Computed values

- CuSeS<sub>3</sub> in P2<sub>1</sub>: r2SCAN+rVV10 computed band gap 0.00 eV
- Mg<sub>2</sub>HgO<sub>3</sub> in P3m1: r2SCAN+rVV10 computed band gap 1.22 eV
- MnFe3SiB4 in P42mc: DFT (r2SCAN) computed band gap 0.00 eV
- Sc<sub>3</sub>TiPd<sub>4</sub>Sb<sub>4</sub> in P-43m: DFT (r2SCAN) computed band gap 0.00 eV
- Li<sub>9</sub>Fe<sub>6</sub>V(PO<sub>4</sub>)<sub>8</sub> in Pm: hybrid DFT (HSE06) computed band gap 2.12 eV
- BaLa<sub>3</sub>Y<sub>2</sub>ScHfO<sub>12</sub> in P1: hybrid DFT (HSE06) computed band gap 5.94 eV
- Ga<sub>2</sub>SiTe<sub>5</sub> in C2/m: r2SCAN+rVV10 computed band gap 0.82 eV
- ZrTiVMn<sub>3</sub> in P6<sub>3</sub>mc: DFT (LDA) computed band gap 0.00 eV
- NaBaAlO<sub>3</sub> in C2/c: hybrid DFT (HSE06) computed band gap 4.80 eV
- RbTlO2 in I-42d: hybrid DFT (HSE06) computed band gap 1.69 eV
- CsCr<sub>3</sub>O<sub>8</sub> in P-3: r2SCAN+U computed band gap 1.84 eV
- LiCu<sub>3</sub>Ti<sub>2</sub>O<sub>6</sub> in C2/m: DFT (r2SCAN) computed band gap 1.42 eV
- rubidium lead trichloride in Cmcm: an optimally tuned hybrid with spin-orbit coupling computed band gap 4.63 eV
- Rh<sub>5</sub>AuC<sub>4</sub> in P2<sub>1</sub>/m: DFT (r2SCAN) computed band gap 0.00 eV
- K<sub>2</sub>Na<sub>4</sub>PI<sub>3</sub> in P-3m1: DFT (r2SCAN) computed band gap 0.82 eV
- MnBe<sub>6</sub>Al<sub>2</sub> in Imm2: DFT (r2SCAN) computed band gap 0.00 eV
- Li<sub>6</sub>ScMg<sub>6</sub>AlP<sub>8</sub> in F-43m: r2SCANh computed band gap 2.72 eV
- MgCdGe in F-43m: r2SCAN+rVV10 computed band gap 0.00 eV
- Cd<sub>2</sub>AuSbS<sub>4</sub> in P-3m1: hybrid DFT (HSE06) computed band gap 1.06 eV
- MgAl<sub>2</sub>Se<sub>4</sub> in R-3m: DFT (r2SCAN) computed band gap 1.73 eV
- NaBiMgIrO<sub>6</sub> in R3: hybrid DFT (HSE06) computed band gap 1.07 eV
- potassium trivanadate in P2<sub>1</sub>/m: r2SCAN+rVV10 computed band gap 1.92 eV; vs expt.: band gap = 1.91 eV (powder, diffuse reflectance)
- CsGa<sub>3</sub>Te<sub>8</sub>Cl<sub>12</sub> in Pm, start: HSE06: GW (G₀W₀@HSE06) computed band gap 2.22 eV
- CoNbF<sub>6</sub> in C2/c: r2SCAN+U computed band gap 0.63 eV
- K<sub>3</sub>Sr<sub>7</sub>V<sub>3</sub>O<sub>12</sub>(SO<sub>4</sub>)<sub>3</sub>F<sub>2</sub> in P3: hybrid DFT (HSE06) computed band gap 5.88 eV
- Sc2OH4 in R3m: hybrid DFT (HSE06) computed band gap 0.55 eV
- sodium niobate in Pbcm: DFT (r2SCAN) computed band gap 4.26 eV; vs expt.: NaNbO3 (orthorhombic perovskite, Pbcm): band gap = 3.45 eV
- PdB in P1: DFT (r2SCAN) computed band gap 0.00 eV
- MgScZrN<sub>3</sub> in Imm2: hybrid DFT (HSE06) computed band gap 1.42 eV
- Bi<sub>2</sub>Ni<sub>2</sub>S<sub>5</sub> in Cmc2<sub>1</sub>: r2SCAN+rVV10 computed band gap 0.78 eV
- tin diselenide in Pa-3, no spin: r2SCAN+rVV10 computed band gap 0.00 eV; vs expt.: SnSe2 (1T layered hexagonal (trigonal), P-3m1): band gap = 1.0 eV (optical absorption)
- Be<sub>15</sub>Al<sub>4</sub>O<sub>21</sub> in Cm: PBE0 computed band gap 9.65 eV